Calculated properties

r2SCAN gives As2CaIr2 [#139] (at the lattice parameters of CaCo2As2) a mean nearest-neighbour distance of 2.519 Å and a ⟨d_NN⟩ (Ir site, 4-fold coordination) of 2.418 Å.

PBEsol+D3 gives a sheet of Sb2OS2 an ionization potential of 5.26 eV.

PBEsol predicts that Ge3Sb5 [#99] (remark: doubtful) has a density of states N(E) averaged over approximately E_F ± 0.2 eV of 0.310 states/eV per atom.

PBE predicts that Co2O4Sn [#74] (at the lattice parameters of Co2RuO4) (remark: doubtful) has a density of states N(E) averaged over approximately E_F ± 0.4 eV of 0.513 states/eV per atom and a spin polarization ratio near the Fermi energy of -44.92 %.

r2SCAN+rVV10 gives Ta2NbC3 [P-6m2] a density of states N(E) averaged over approximately E_F ± 0.2 eV of 0.797 states/eV per atom.

PBEsol gives MgO4Sc2 [#160] (under 2.5 GPa pressure) a total (electronic + ionic) dielectric constant of 19.0.

PBE gives N2TiW [#164] (at the lattice parameters of WMoN2) a theoretical bandgap of 0.00 eV.

r2SCAN gives HfSi4V3 [#25] a density of states N(E) averaged over approximately E_F ± 0.2 eV of 0.546 states/eV per atom.

PBE gives AuNi5Sn2 [#38] (at the lattice parameters of Cu5AuSn2) a density of states N(E) averaged over approximately E_F ± 0.2 eV of 0.794 states/eV per atom.

PBEsol gives Al6Mn [#63] (+0.75% equibiaxial strain in (001)) a density of states N(E) averaged over approximately E_F ± 0.4 eV of 0.342 states/eV per atom.

TPSS predicts that HfSnO4 [P21212] (remark: doubtful: it includes the strain energy of another functional's geometry) has a formation energy from the elements of -2.63 eV atom⁻¹.

HSE06 gives N11Na3V6 [#100] (under 12 GPa pressure) a theoretical bandgap of 0.00 eV.

PBEsol predicts that CuRh [#187] (remark: doubtful) has a total magnetic moment per atom of 0.22 μB per atom.

PW91 predicts that ordered PdNiSi0.5Ge1.5 [#6] ((001) plane strained biaxially by +3%, remaining dimensions unchanged) has a density of states N(E) averaged over approximately E_F ± 0.2 eV of 0.356 states/eV per atom, an E_strain of 22.94 meV per atom and a mean in-plane stress (negative in compression) of 7.526 GPa.

PBE predicts that CuMgP [#62] (applied [001]–[010] shear of +5.4%) has an E_strain of 6.582 meV per atom and a σ_shear of 2.617 GPa.

MACE-MPA-0 (machine-learned potential) predicts that ordered PdIn1.25Ga0.75 [#215] has a bulk modulus B of 71 GPa.

HSE03 gives a free-standing 2D crystal of iron(II) chloride (at the lattice parameters of FeBr2) (remark: doubtful: the run may have ended in a false, metastable or unconverged electronic or spin state) a largest on-site spin moment of 3.681 μB.

PBEsol predicts that HfZr2CN2 [P3m1] (at 6 GPa) has a theoretical bandgap of 0.00 eV.

PBE predicts that rock-salt rubidium iodide [#225] has a theoretical bandgap of 3.77 eV. In experiments on it, the band gap is 6.1 eV (rocksalt).

PET-OMat-S (machine-learned potential) predicts that WC-type vanadium mononitride has a bulk modulus B of 348 GPa. Experiment gives VN (Fm-3m) a bulk modulus of 268 GPa (single crystal, film, Voigt-Reuss-Hill average of measured single-crystal elastic constants).

PBEsol predicts that Al2TaNbO8 [Cm] (+2% uniaxial strain along [100]) has an E_strain of 2.481 meV per atom and a uniaxial tensile stress (negative in compression) of 3.427 GPa.

PBE gives ordered Hf0.5Ti0.5V2H4 [#82] (under 16 GPa pressure) a cell volume per atom of 7.3 Å^3/atom.

HSE06@PBE predicts that O6SnSr2Zr [#87] (at the lattice parameters of Sr2ZrPbO6) has a theoretical bandgap of 5.60 eV.

PBEsol gives Ru6Si4SrZr [#191] a theoretical bandgap of 0.00 eV.